compound & space group & theory & remark & result & experiment \\
\hline
GaScGeO & R$\bar{3}$m & MACE-MPA-0 (machine-learned potential) & doubtful: it relaxed to a cell whose proportions differ from the given one's by over 8%; without LO-TO splitting & highest Γ-point phonon frequency 584 cm⁻¹ & - \\
MgZn2O3 & Cmc21 & DFT (LDA) & - & calculated direct band gap 1.727 eV & MgZn2O3 (alloy, P63mc): band gap = 3.99 eV (film, optical transmission) \\